{"compound": "Hf2Ti4AgSb", "space_group": "Pm", "method": "PET-OMat-S (machine-learned potential)", "lowest optical phonon at the zone centre (negative if imaginary) [cm⁻¹]": 83.68}
{"compound": "Rb₂CuAgHfTe₄", "space_group": "C222", "system": "at a pressure of 3 GPa", "method": "SCAN0", "calculated smallest direct gap [eV]": 3.081}
{"compound": "Al₆NP₄As", "space_group": "P3m1", "method": "PBEsol", "formation energy [eV per atom]": -0.5}
{"compound": "Be2SnSiPAs3", "space_group": "P1", "method": "HSE06", "formation energy [eV per atom]": -0.3}
{"compound": "W₃MoO₁₂", "space_group": "Pmmm", "system": "ε_biax = +0.8% in the (010) plane", "method": "PBEsol", "volume [Å³ per atom]": 14}
{"compound": "Ca₃YNP₂", "space_group": "Immm", "method": "PBEsol", "shear modulus (Hill average) [GPa]": 50.37, "Young's modulus (Hill average) [GPa]": 122.8, "Poisson's ratio (Hill average)": 0.219, "longitudinal speed of sound in a polycrystal [km/s]": 6.695, "transverse speed of sound in a polycrystal [km/s]": 4.018}
{"compound": "Nb2W2S5Se3", "space_group": "P3m1", "system": "at 3 GPa", "method": "rev-vdW-DF2", "density of states within about 0.4 eV of the Fermi level [states/eV per atom]": 0.455}
{"compound": "HMnOI", "space_group": "Pmc21", "system": "-2% biaxial strain in the (010) plane", "method": "HSE06", "calculated band gap [eV]": 2.2}
{"compound": "C5H6N2O5", "space_group": "P-1", "system": "-2.4% biaxial strain in the (001) plane", "method": "HSE06+D3(BJ)", "mean electron effective mass [electron masses]": 4.28}
{"compound": "Re₂Ti₂S₃Te₅", "space_group": "P3m1", "method": "optB88-vdW", "density of states within about 0.4 eV of the Fermi level [states/eV per atom]": 0.722}
{"compound": "SnSe", "space_group": "P2₁/m", "system": "-2% [100] uniaxial strain", "method": "r²SCAN+rVV10", "mean electron effective mass [electron masses]": 0.19}
{"compound": "Cu2ZnSnS4", "space_group": "Ama2", "observed": "Cu2ZnSnS4 (I-4): formation enthalpy = -467.6 kJ/mol, or -0.6058 eV/atom", "method": "LAK", "remark": "doubtful: it includes the strain energy of another functional's geometry", "formation energy [eV per atom]": -0.6}
{"compound": "Zr₃PtPdNiAl₃", "space_group": "P6̄2c", "method": "TPSS", "calculated band gap [eV]": 0.0}
{"compound": "cyclohexasulfur (S)", "system": "at a pressure of 1.5 GPa", "method": "rev-vdW-DF2", "mean electron effective mass [electron masses]": 0.65}
{"compound": "SmIr₃B", "space_group": "Pm3̄m", "method": "PBEsol", "density [g/cm³]": 16.43, "mean distance to the nearest neighbour [Å]": 2.279, "lattice constant a [Å]": 4.209, "mean distance from the Ir site to its 2 nearest neighbours [Å]": 2.104}
{"compound": "SrCa₃Po₄", "space_group": "Pm3̄m", "system": "+1.5% biaxial (110) strain at constant perpendicular cell length", "method": "HSE06", "calculated smallest direct gap [eV]": 2.171, "median energy of the optical transitions [eV]": 5.094, "energy relative to the unstrained cell [meV/atom]": 4.901, "mean in-plane stress, positive in tension [GPa]": 1.061}